trigonal Mn$_{2}$SnNi$_{9}$ (P$\bar{3}$m1) / PBEsol+DMFT / largest persistent d-electron local moment in the paramagnet: 3.522 Bohr magnetons / max. d-shell μ$_{inst}$: 3.687 Bohr magnetons
trigonal Ti$_{3}$VC$_{2}$P$_{2}$ (P3m1) / r2SCAN+D3(BJ)+SOC / density of states within about 0.2 eV of the Fermi energy: 0.449 states/eV per atom
monoclinic Sn$_{2}$Si$_{3}$Ge$_{3}$ (Pm) / PET-OMat-S (machine-learned potential) / ΔH$_{f}$: 0.09 eV/atom
trigonal HfTi$_{2}$C$_{2}$N (P3m1) / DFT (PBEsol) / elastic constant C$_{33}$: 526.3 GPa / elastic constant C$_{44}$: 208.0 GPa / unscreened plasma energy averaged over polarisation directions: 5.018 eV / in-plane Drude plasma frequency: 5.434 eV / intraband plasma frequency ω$_{p}$ (E ∥ c): 4.060 eV / (ρλ)_avg over directions: 13.69 10⁻¹⁶ Ω m²
tetragonal RbFeSe$_{2}$ (I$\bar{4}$m2) / DFT (r2SCAN) (remark: not the ground state; doubtful: it relaxed to a cell whose proportions differ from the given one's by over 8%) / lowest optical-branch frequency at the BZ center (negative for an imaginary mode): 72.29 1/cm
orthorhombic La$_{2}$Ir (Pnnm) / DFT (r2SCAN) / V/N: 33.7 Å^3/atom
cubic iron(II,III) sulfide (Fd$\bar{3}$m), at 5 GPa / DFT (PBEsol) (remark: doubtful) / V/N: 13.6 Å^3/atom; vs expt.: Fe3S4 (R-3m) at ambient pressure: volume = 17.13 Å³/atom (diffraction)
tetragonal MgZnO$_{2}$ (P4/mmm), SL with (m, n) = (1, 1) / evGW@r2SCAN / calculated VBM–CBM gap: 4.70 eV; vs expt.: Mg0.5Zn0.5O (alloy): band gap = 4.5 eV (film)
orthorhombic Ga$_{3}$SbNAs$_{3}$ (Pmm2) / DFT (r2SCAN) / lowest optical-branch frequency at the BZ center (negative for an imaginary mode): -40.28 1/cm
monoclinic ZrSe$_{2}$Br$_{2}$ (C2/m) / HSE03+SOC / calculated VBM–CBM gap: 1.81 eV
cubic MgTaRh$_{2}$ (Fm$\bar{3}$m) / DFT (r2SCAN) / V/N: 15.2 Å^3/atom
Ti3NbRu4 (Pmmm) / hybrid DFT (HSE06) / calculated VBM–CBM gap: 0.00 eV
tetragonal silver bismuth sulfide (P$\bar{4}$m2) / DFT (r2SCAN) / V/N: 28.0 Å^3/atom; vs expt.: AgBiS2 (P-3m1): volume = 22.79 Å³/atom (diffraction)
hexagonal PdSn (P6$_{3}$/mmc) / DFT (r2SCAN) / density of states within about 0.2 eV of the Fermi energy: 0.462 states/eV per atom / average v$_{F}$: 8.199 10⁵ m/s
Be (P63/mmc), +1.8% shear strain between [0001] and [11-20] / DFT (r2SCAN) / density of states within about 0.2 eV of the Fermi energy: 0.066 states/eV per atom / unscreened plasma energy averaged over polarisation directions: 5.972 eV / (ρλ)_avg over directions: 18.71 10⁻¹⁶ Ω m² / total energy per atom referenced to zero strain: 1.442 meV atom⁻¹ / shearing stress: 3.244 GPa
hexagonal dihafnium sulfide (P6$_{3}$/mmc), (0001) biaxial strain, ε$_{∥}$ = +1.5%, ε$_{⊥}$ = 0 / DFT (r2SCAN) (remark: without LO-TO splitting) / highest Γ-point phonon frequency: 303 1/cm